Calculations on rhombohedral Mg$_{2}$TiGeO$_{6}$ (R3) (biaxially strained by +1.2% in the (0001) plane) with PBEsol yield a lattice strain perpendicular to the (0001) planes of -0.782 %.
With SevenNet-0 (machine-learned potential), we obtain for orthorhombic BaPbTi$_{2}$O$_{6}$ (Pmm2) (remark: doubtful: it relaxed to a cell whose proportions differ from the given one's by over 8%) a mean atomic volume of 14.1 Å³ per atom.
Calculations on trigonal LaLuO$_{3}$ (P3m1) (+6.75% [0001]/[1$\bar{1}$00] shear strain) with CHGNet 0.3.0 (machine-learned potential) yield a strain energy per atom of 9.889 meV per atom and a τ$_{shear}$ of 2.726 GPa.
With PBE, we obtain for a sheet of HfZrSiGeTe8 (+2% uniaxial strain along a shortest lattice vector, other dimensions held) a calculated E$_{g}$ (direct) of 0.852 eV.
Calculations on CdZn5S6 (P3m1) (+1.5% biaxial strain in the (0001) plane) with PBEsol yield a mean atomic volume of 20.5 Å³ per atom.
Calculations on a sheet of Hf2SnS3Se3 with HSE06@PBE yield a calculated E$_{g}$ (direct) of 1.706 eV.
Calculations on trigonal PbGe$_{7}$ (P3m1) (pressurized to 4 GPa) with r2SCAN yield an electronic density of states at the Fermi level N(E$_{F}$) of 0.122 states/eV per atom.
With PBEsol, we obtain for monoclinic Ge$_{5}$C$_{3}$ (Cm) (biaxially strained by +1.5% in the (001) plane) a first-shell Ge bond distance (max.) of 2.408 Å and a lattice strain perpendicular to the (001) planes of -1.139 %.
With LDA, we obtain for trigonal HfTa$_{2}$C$_{3}$ (P$\bar{3}$m1) (ε = -1.5% along [1$\bar{1}$00], all other strain components zero) a D(E) averaged from about 0.2 eV below to about 0.2 eV above E$_{F}$ of 0.277 states/eV per atom.
When unstrained YSe (Fm-3m) is measured, the volume is 23.76 Å³/atom (diffraction). With r2SCAN+rVV10, we obtain for rocksalt YSe (biaxially strained by -3% in the (001) plane) a mean atomic volume of 22.4 Å³ per atom.
With LDA, we obtain for trigonal ScGe$_{2}$SbSe$_{5}$ (P3m1) (uniaxial [1$\bar{1}$00] strain of -1.5%) a calculated E$_{g}$ (direct) of 0.660 eV.
With PBE, we obtain for hexagonal CuCo$_{2}$ (P$\bar{6}$m2) a D(E) averaged from about 0.4 eV below to about 0.4 eV above E$_{F}$ of 0.886 states/eV per atom, a spin polarisation of the electronic states near the Fermi level of -60.61 % and a highest spin moment of any atom of 1.659 μB.
With PBEsol, we obtain for orthorhombic ordered Sn$_{0.5}$Si$_{0.5}$O$_{2}$ (Cmmm) (+3% [010]/[100] shear strain) an electron effective mass m* of 0.27 m₀.
With r2SCAN, we obtain for monoclinic In$_{4}$GaAlSb$_{6}$ (Pm) a ΔH$_{f}$ of -0.23 eV atom⁻¹.
With PBEsol, we obtain for rhombohedral ordered Si$_{0.5}$Ge$_{0.5}$ (R3m) (biaxially strained by -3% in the (11$\bar{2}$0) plane) a mean atomic volume of 20.4 Å³ per atom.
With PBEsol, we obtain for tetragonal ordered Zr$_{0.75}$Ti$_{0.25}$O$_{2}$ (P$\bar{4}$m2) (pressurized to 6 GPa) a mean atomic volume of 10.4 Å³ per atom.
With PBEsol, we obtain for trigonal ordered WSe$_{0.25}$Te$_{1.75}$ (P3m1) (remark: doubtful: it includes the strain energy of another functional's geometry) a ΔH$_{f}$ of -0.10 eV atom⁻¹.
As measured, ReSSe (alloy, P-1) has an optical gap of 1.39 eV (exciton peak in optical absorption). Calculations on ReSSe (Imm2) with PBE+D3(BJ) yield a calculated electronic band gap of 0.00 eV.
With LDA, we obtain for In4S5Se (C2) (+1% uniaxial strain along [100], other dimensions held) a mean nearest-neighbour (NN) spacing of 2.550 Å, a shortest In nearest-neighbour distance of 2.532 Å and a first-shell In bond distance (max.) of 2.742 Å.
Calculations on Ba2AgO6I (Fm-3m) with PBEsol (remark: doubtful) yield a mean nearest-neighbour (NN) spacing of 2.166 Å.
Calculations on delafossite YCuO$_{2}$ (R$\bar{3}$m) with PET-OMat-S (machine-learned potential) yield a mean atomic volume of 15.6 Å³ per atom.
With GFN1-xTB (tight binding), we obtain for orthorhombic ordered InP$_{0.75}$As$_{0.25}$ (Amm2) (remark: without LO-TO splitting) an ω$_{max}$(Γ) of 330 1/cm.
With MS2, we obtain for Fe3Ni (Pm-3m) (on the lattice of Fe3Pt) a D(E) averaged from about 0.2 eV below to about 0.2 eV above E$_{F}$ of 1.083 states/eV per atom, an average electron speed at the Fermi level of 2.924 10⁵ m/s, a spin polarisation of the electronic states near the Fermi level of -73.79 % and a highest spin moment of any atom of 2.833 μB.
In the lab, HfC (Fm-3m) shows a Poisson's ratio of 0.18 (298 K) and a Debye temperature of 549 K (calorimetric, per gram-atom basis, average or preferred value, low-temperature heat capacity). Calculations on B1 HfC with LDA yield a Voigt-Reuss-Hill Poisson ratio ν$_{VRH}$ of 0.202, a speed of sound (longitudinal, polycrystalline) of 6.375 km s⁻¹, a polycrystalline transverse sound velocity of 3.897 km s⁻¹ and a Debye characteristic temperature from elastic data of 560.0 K.